Computed values

Ag3NbLi4O8 (space group C2/m, monoclinic), at the lattice parameters of Li4NbCu3O8
functional: r2SCAN
remark: doubtful
DOS near EF (about ±0.4 eV): 0.361 states/eV per atom

NiInBa2O5 (space group Fmmm, orthorhombic)
functional: PBE+U
mean atomic volume: 16.0 Å3/atom

InAlSb2 (space group Cm), -1% uniaxial strain along [010]
functional: PBEsol
longest center-to-vertex distance in the Sb coordination polyhedron: 3.083 angstrom
mean transverse normal strain: 0.370 %

Sn3N4 (space group I-43d)
functional: PBE+D3
remark: doubtful: the gap is so narrow that the bands may be inverted
mh* (harmonic average over directions): 1.970 m₀

Co9Rh3Ta4 (space group P-6m2, hexagonal)
functional: PBE
largest local spin magnetic moment μ_spin: 0.000 μB

cubic perovskite BaMoO3 (space group Pm-3m), at 4 GPa
functional: r2SCAN
mean atomic volume: 12.9 Å3/atom

Cu3Se2 (space group Cmm2, orthorhombic), -1.2% equibiaxial strain in (001)
functional: vdW-DF-C09
mean atomic volume: 17.3 Å3/atom
experiment: unstrained Cu3Se2 (P-421m): volume = 17.54 Å³/atom (diffraction)

ZnCd6SeTe6 (space group Cm, monoclinic)
functional: PET-OMAD-S (machine-learned potential)
formation enthalpy: -0.40 eV/atom

Mg4GeSnO8 (space group P2/m, monoclinic)
functional: PBEsol
formation enthalpy: -2.37 eV/atom

InGa2P3 (space group I-4m2)
functional: RPBE
calculated min. direct gap: 1.367 eV

BiCuO2 (space group Pnma, orthorhombic)
functional: MACE-MPA-0 (machine-learned potential)
remark: without LO-TO splitting
highest phonon wavenumber at q = 0 (without LO–TO splitting): 419 cm-1

WHfN2 (space group P-6m2, hexagonal)
functional: rSCAN
mean atomic volume: 10.7 Å3/atom

GeO2 (space group R32, rhombohedral)
functional: LDA
C33: 165.4 GPa
C44: 28.23 GPa
VRH Poisson's ratio: 0.310
polycrystalline longitudinal elastic wave velocity vl: 4.878 km s⁻¹
transverse wave speed cT in a polycrystalline solid: 2.559 km s⁻¹
elastic Debye temperature θD: 325.2 K
experiment: GeO2 (amorphous): Poisson's ratio = 0.21, longitudinal speed of sound = 3510 m/s; GeO2 (rutile, P42/mnm): transverse speed of sound = 4.9 km/s (298 K); GeO2 (tetragonal, P42/mnm): Debye temperature = 870 K

PbSi2 (space group Cm)
functional: PET-OMat-S (machine-learned potential)
mean atomic volume: 26.3 Å3/atom

AlInN2 (space group P3m1, trigonal), uniaxial strain ∥ [0001]: +1.5%
functional: PBE
mean atomic volume: 13.5 Å3/atom

CuPt-ordered GaInSb2 (space group R3m, rhombohedral)
functional: LDA
a-axis lattice constant: 4.408 angstrom
length of lattice vector c: 21.65 angstrom
volumetric mass density: 5.851 g/cm^3
⟨dNN⟩: 2.661 angstrom